DFT results

We ran GGA-PBEsol on rhombohedral KTlCl$_2$ (space group R$\bar{3}$m) and found that its modulus of rigidity (Hill average) is 8.83 GPa, its Young's modulus E in the Hill approximation is 23.23 GPa, its elastic constant C$_{11}$ is 31.86 GPa, its elastic constant C$_{12}$ is 12.37 GPa and its elastic constant C$_{13}$ is 17.88 GPa.
When SnPb3O6 (space group R3) is calculated with r2SCAN+rVV10, the volume is 16.6 Å³/atom.
When cubic Sc$_2$Pt$_6$B (space group Fm$\bar{3}$m) is calculated with GGA-PBEsol, the formation energy is -0.96 eV atom⁻¹.
We ran GGA-PBEsol on monoclinic CaPb$_2$SnTe$_3$S (space group Pm) (remark: doubtful) and found that its m$_e$* is 0.17 m0.
We ran GGA-PBEsol on ZnHg4Se2Te3 (space group I-4m2) (-0.5% biaxial strain in the (001) plane) and found that its volume is 30.9 Å³/atom.
We ran MS2 on orthorhombic HfTa$_2$VO$_8$ (space group C222) (pressure: 3 GPa) and found that its density of states within about 0.4 eV of the Fermi energy is 0.234 states/eV per atom, its spin polarization near the Fermi level is 77.85 % and its highest spin magnetic moment among all atomic sites is 2.344 μB.
When tetragonal Mn$_3$Pb (space group P4mm) is calculated with GGA-PBEsol, the density of states within about 0.4 eV of the Fermi energy is 0.935 states/eV per atom and the highest spin magnetic moment among all atomic sites is 2.947 μB.
When rhombohedral CaBi$_2$TiO$_6$ (space group R3) (pressure: 16 GPa) is calculated with HSE, the computed band gap E$_g$ is 3.84 eV.
We ran HSE03 on trigonal Zr$_2$HfSn$_2$Se$_{10}$ (space group P3m1) and found that its computed minimum direct band gap is 1.443 eV.
We ran r²SCAN on Au2SnSb (space group P4/mmm) (-1.6% uniaxial strain along [110]) and found that its volume is 22.9 Å³/atom.
When rhombohedral C$_6$H$_{18}$B$_3$Cl$_6$N$_3$Si$_3$ (space group R3c) is calculated with LDA, the computed band gap E$_g$ is 5.11 eV.
When Fe6GaIn (space group P4/mmm) is calculated with r²SCAN, the a is 3.763 angstrom, the length of lattice vector c is 7.326 angstrom, the density is 8.317 g cm⁻³ and the average distance from each atom to its closest neighbor is 2.584 angstrom.
We ran MN12-SX on Sr2HfMoO6 (space group Fm-3m) and found that its computed band gap E$_g$ is 0.00 eV.
We ran LDA on monoclinic Si$_2$H$_2$Cl$_4$ (space group P2$_1$/c) and found that its volume is 18.9 Å³/atom.
We ran GGA-PBEsol on cubic PbTiO3 (space group Pm-3m) and found that its volume is 12.1 Å³/atom. Experimentally, PbTiO3 (P4mm) has a volume of 12.62 Å³/atom (298 K, diffraction).
When triclinic HgGaCl$_4$ (space group P$\bar{1}$) (pressure: 1 GPa) is calculated with PBEsol+D3(BJ), the volume is 22.3 Å³/atom.